DFT results

When rhombohedral Pd3Au2Sn3 (R-3m, No. 166) is calculated with r²SCAN (remark: doubtful), the density of electronic states g(E) within roughly 0.2 eV on either side of the Fermi level is 0.403 states/eV per atom.

When orthorhombic TaCoNi2Si5 (Imm2, No. 44) is calculated with LDA, the density of electronic states g(E) within roughly 0.2 eV on either side of the Fermi level is 0.317 states/eV per atom.

When orthorhombic Ni3Cu2Zn3 (Immm, No. 71) is calculated with LDA, the density of electronic states g(E) within roughly 0.2 eV on either side of the Fermi level is 0.378 states/eV per atom.

When MnZr3O (Cmcm) is calculated with TM, the density of electronic states g(E) within roughly 0.2 eV on either side of the Fermi level is 0.651 states/eV per atom.

When tetragonal FePdP (P4/nmm, No. 129) is calculated with PBEsol, the density of electronic states g(E) within roughly 0.2 eV on either side of the Fermi level is 1.018 states/eV per atom and the maximum spin magnetic moment on a single atom is 0.360 Bohr magnetons.

When rhombohedral Fe6CdSi (R-3m, No. 166) is calculated with LDA (remark: doubtful: the result may owe much to the strain of another method's geometry), the density of electronic states g(E) within roughly 0.2 eV on either side of the Fermi level is 0.999 states/eV per atom and the spin polarization P close to the Fermi level is -47.94 %.

When hexagonal TaNbC2 (P-6m2, No. 187) is calculated with PBEsol, the density of electronic states g(E) within roughly 0.2 eV on either side of the Fermi level is 0.405 states/eV per atom, the modulus of rigidity (Hill average) is 153.2 GPa, the Hill-averaged Young's modulus is 397.7 GPa, the stiffness matrix element C11 is 598.1 GPa, the stiffness matrix element C12 is 192.5 GPa and the stiffness matrix element C13 is 187.9 GPa.

When Zr3TaC2N2 (R-3m) (+2% biaxial strain in the (0001) plane) is calculated with WC, the density of electronic states g(E) within roughly 0.2 eV on either side of the Fermi level is 0.310 states/eV per atom.

We ran HSE06 on orthorhombic TiMo2TaSi4 (Pmm2, No. 25) (+2.4% biaxial strain in the (100) plane, other dimensions held) (remark: doubtful) and found that its density of electronic states g(E) within roughly 0.2 eV on either side of the Fermi level is 0.273 states/eV per atom.

We ran LDA on orthorhombic Ni2Pt7 (Fmmm, No. 69) and found that its density of electronic states g(E) within roughly 0.2 eV on either side of the Fermi level is 1.717 states/eV per atom, its spin polarization P close to the Fermi level is -29.51 % and its maximum spin magnetic moment on a single atom is 0.604 Bohr magnetons.

We ran MS0 on hexagonal MgZrNi (P-62m, No. 189) and found that its density of electronic states g(E) within roughly 0.2 eV on either side of the Fermi level is 0.830 states/eV per atom.

When tetragonal TiAu4 (I4/m, No. 87) is calculated with LDA (remark: doubtful: the average over energy may be far from the value at the Fermi level itself, and can even change the other way), the density of electronic states g(E) within roughly 0.2 eV on either side of the Fermi level is 0.685 states/eV per atom.

In experiments on unstrained Fe3Ga (Fm-3m), the ordered moment is 2.5 μB (for Fe). When L12 Fe3Ga (Pm-3m, No. 221) (-1.5% uniaxial strain along [111]) is calculated with LDA, the density of electronic states g(E) within roughly 0.2 eV on either side of the Fermi level is 0.798 states/eV per atom, the average v_F is 2.586 10⁵ m/s, the spin polarization P close to the Fermi level is 5.89 %, the maximum spin magnetic moment on a single atom is 2.160 Bohr magnetons, the strain energy per atom is 2.840 meV atom⁻¹ and the uniaxial normal stress (compression negative) is -5.274 GPa.

We ran WC on Pt5Ag4 (I4/mmm) and found that its density of electronic states g(E) within roughly 0.2 eV on either side of the Fermi level is 0.645 states/eV per atom.

We ran WC on tetragonal HfTa4W5 (P4/mmm, No. 123) and found that its density of electronic states g(E) within roughly 0.2 eV on either side of the Fermi level is 0.900 states/eV per atom.

We ran revTPSS on monoclinic TiTaAl6 (C2/m, No. 12) and found that its density of electronic states g(E) within roughly 0.2 eV on either side of the Fermi level is 0.316 states/eV per atom.